[HSE06 hybrid DFT] CdAgCsS2 in Cccm, No. 66: computed Eg = 3.08 eV [experiment: CdAgCsS2 (alloy, I4/mmm): band gap 2.42 eV (diffuse reflectance)]
[HSE06 hybrid DFT] YGdSiO5 in P21/c, No. 14 (remark: the magnetic order is undecided): maximum atomic magnetic moment μ_max = 6.87 μB, saturation magnetization = 0.00 T, E(lowest non-FM order) − E(FM) = 0.0 meV per magnetic atom
[HSEsol] CuIn15Te8S16 in Cm: maximum atomic magnetic moment μ_max = 0.41 μB, saturation magnetization = 0.02 T
[r2SCAN meta-GGA] Sr6NaO6F in R-3, No. 148: modulus of elasticity in shear = 48 GPa, modulus of elasticity in tension = 121 GPa
[r²SCAN+rVV10] CsC4 in R-3m: mass density = 2.65 g/cm³, formation energy ΔEcp relative to the most competing phases = 18 meV/atom, atomisation energy per atom = 6.39 eV/atom, density of states at the Fermi level = 0.33 per eV per atom
[HSE06 hybrid DFT] VBa3Se5 in I4/mcm, No. 140: computed band gap in the presence of spin-orbit coupling = 1.24 eV
[r2SCAN meta-GGA] monoclinic iron(III) arsenate in P21/c, No. 14: maximum atomic magnetic moment μ_max = 3.79 μB, saturation magnetization = 0.00 T, E(lowest non-FM order) − E(FM) = -50 meV per magnetic atom [experiment: ordered moment 4.01 μB (for Fe, 4.2 K, time-of-flight neutron powder diffraction)]
[HSE06 hybrid DFT] MoVLiO6 in P21/m, No. 11: computed Eg = 4.08 eV
[PET-MAD corrected by r²SCAN, by classical dynamics] cubic dicopper selenide in Fm-3m, No. 225, element: Cu, temperature: 600, vacancies: 0: log Cu tracer diffusivity (or upper bound) in the defect-free crystal at 600 K = -4.83 log₁₀ of cm²/s, Cu diffusion activation energy Ea (pristine crystal, MD with a DFT-corrected MLIP) = 0.16 eV
[r2SCAN meta-GGA] PtY2Ge6 in Cmce, No. 64: compression modulus = 100 GPa
[r²SCAN+rVV10] (01-12)-oriented AuRb2 surface in P-3m1, No. 164: surface energy σ = 0.16 J m⁻²
[r2SCAN meta-GGA] Mo8Ni7LiO32 in C2, No. 5, neutral V_O defect: change in net spin moment caused by a single vacancy = 1.51 μB
[r2SCAN meta-GGA] Cu31NiGe4 in Pm, No. 6: modulus of elasticity in shear = 49 GPa, modulus of elasticity in tension = 132 GPa
[r²SCAN+rVV10] ZrGaS3Br in R-3, No. 148: volume per atom = 26.6 Å3/atom
[r2SCAN meta-GGA] Al2Os3Hf2 in I4/mmm, No. 139: E_form = -0.74 eV/atom
[RPBE] GeSb7 in Pm, (001) surface: energy of hydrogen adsorption with the revised Perdew–Burke–Ernzerhof (RPBE) functional = -0.27 eV, OH adsorption energy (RPBE) = -0.27 eV, difference in adsorption energy (H minus OH) calculated with the RPBE functional = 0.00 eV
[r2SCAN meta-GGA] TKP in Pnma, No. 62: modulus of elasticity in shear = 15 GPa, modulus of elasticity in tension = 40 GPa
[HSE06 hybrid DFT] lead(II) chromate in I41/amd, No. 141: computed minimum direct band gap = 2.85 eV, computed band gap in the presence of spin-orbit coupling = 2.74 eV [experiment: PbCrO4 (monazite, monoclinic P21/n, P21/c): band gap 2.3 eV (optical absorption)]
[r²SCAN+rVV10] GdCsO2 in P63/mmc, No. 194: E_form = -2.89 eV/atom
[r2SCAN meta-GGA] Ti2Th2AlRbO10 in P21/c, No. 14: net spin moment = 0.00 μ_B/atom
[the RPA on two polymorphs (on r²SCAN's orbitals)] VCuO4 in C2/c, No. 15: random-phase approximation (RPA) energy referenced to the alternative crystal structure = 58 meV/atom
[r2SCAN meta-GGA] (10-12)-oriented Zr2Y surface in P6/mmm, No. 191: surface energy σ = 1.60 J m⁻²
[r²SCAN+D4] (11-20)-oriented WOS surface in R3m, No. 160: surface energy σ = 1.98 J m⁻²
[r²SCAN+rVV10] (13-1)-oriented AlMg2BaSb3 surface in C2/m, No. 12: surface energy σ = 0.49 J m⁻²